Pb4SeTe3 [Cmmm] was studied in LDA, where its V/N equals 31 Å^3/atom. hexagonal Ni6InSb [P-6m2, hexagonal] was studied in MACE-MPA-0 (machine-learned potential), where its V/N equals 13 Å^3/atom. tetragonal NbAuAl2 [P4/mmm, tetragonal] (+1% equibiaxial strain in (100)) was studied in r²SCAN+SOC, where its V/N equals 16 Å^3/atom. MgCuPd2 [P4/mmm] was studied in PBEsol, where its V/N equals 14 Å^3/atom. Within PBEsol, tetragonal BaSrTe2 [P4/mmm, tetragonal] (uniaxially strained by +2% along [001]) is found to have a V/N of 40 Å^3/atom. Within r²SCAN+D3(BJ)+SOC, orthorhombic mercuric oxide is found to have a V/N of 16 Å^3/atom. In the lab, it shows a volume of 16.07 Å³/atom (diffraction). Within PBEsol, monoclinic V3GaO8 [Cm, monoclinic] (uniaxially strained by -3.6% along [010]) is found to have a V/N of 11 Å^3/atom. cubic ZnPd2Cu [Fm-3m, cubic] was studied in MACE-MPA-0 (machine-learned potential), where its V/N equals 14 Å^3/atom. Cd4SSeTe2 [I-42m] was studied in PBEsol, where its V/N equals 30 Å^3/atom. tetragonal ThGeSe [I4/mmm, tetragonal] was studied in HISS, where its V/N equals 24 Å^3/atom. Within PBEsol, hexagonal ScNiSn [P63mc, hexagonal] is found to have a V/N of 18 Å^3/atom. Measurements on ScNiSn (Pnma) find a volume of 18.03 Å³/atom (diffraction). rhombohedral Ga7P3As2Sb2 [R3m, rhombohedral] was studied in PET-OMat-S (machine-learned potential), where its V/N equals 24 Å^3/atom. Within PBEsol, antiperovskite Mn3PtN [Pm-3m, cubic] (remark: not the ground state) is found to have a V/N of 11 Å^3/atom. When Mn3PtN (Pm-3m) is measured, the volume is 12.53 Å³/atom (diffraction). Within SCAN+rVV10, hexagonal lanthanum nitride [P63/mmc, hexagonal] is found to have a V/N of 21 Å^3/atom. In experiments on LaN (Fm-3m), the volume is 18.50 Å³/atom (diffraction). Within HSE06, tetragonal BaMgGa2Al [I-4m2, tetragonal] is found to have a V/N of 24 Å^3/atom. Within BEEF-vdW, rhombohedral Nb2GaAl3 [R-3m, rhombohedral] (pressurized to 9 GPa) is found to have a V/N of 15 Å^3/atom. Within MACE-MPA-0 (machine-learned potential), cubic MgLaYAl [F-43m, cubic] is found to have a V/N of 27 Å^3/atom. SrPt2GaAl [I-4m2] was studied in MS0, where its V/N equals 20 Å^3/atom. cubic MgHfIrGa [F-43m, cubic] was studied in PBEsol, where its V/N equals 16 Å^3/atom. orthorhombic SnSiGe2 [Fmm2, orthorhombic] was studied in PBEsol, where its V/N equals 26 Å^3/atom. Within SevenNet-0 (machine-learned potential), cubic W3Ir [Pm-3n, cubic] is found to have a V/N of 16 Å^3/atom. Within AM05, hexagonal VCoSi [P-62m, hexagonal] is found to have a V/N of 12 Å^3/atom. In the lab, VCoSi (Pnma) shows a volume of 12.23 Å³/atom (293 K, diffraction). Within MACE-MPA-0 (machine-learned potential), tetragonal Nb2AlMo [P4/mmm, tetragonal] is found to have a V/N of 17 Å^3/atom. Within PET-OMat-S (machine-learned potential), rhombohedral AlZn3 [R-3m, rhombohedral] is found to have a V/N of 16 Å^3/atom. Within r2SCAN, tetragonal lead dioxide [I41/amd, tetragonal] (+3% equibiaxial strain in (100)) is found to have a V/N of 17 Å^3/atom. In the lab, unstrained PbO2 (P42/mnm) shows a volume of 13.87 Å³/atom (diffraction). La3Tl2 [Immm] was studied in PBEsol, where its V/N equals 31 Å^3/atom. AlB4N5 [I-4] was studied in PET-OMAD-S (machine-learned potential), where its V/N equals 7 Å^3/atom. Within LDA, CaPbHf2O6 [Imm2] is found to have a V/N of 13 Å^3/atom. Within SCAN, orthorhombic BeZnSeTe [Pmm2, orthorhombic] (uniaxially strained by +1.2% along [001]) is found to have a V/N of 22 Å^3/atom. Within OFR2, Ta2Si [I4/mcm] (-2.4% biaxial strain in the (110) plane) is found to have a V/N of 15 Å^3/atom. hexagonal Sr2NiCuSb2 [P-6m2, hexagonal] (-2.4% equibiaxial strain in (0001)) was studied in MACE-MPA-0 (machine-learned potential), where its V/N equals 25 Å^3/atom. Within OFR2, tetragonal Ru2Al3 [I4/mmm, tetragonal] (-4.5% equibiaxial strain in (110)) is found to have a V/N of 13 Å^3/atom.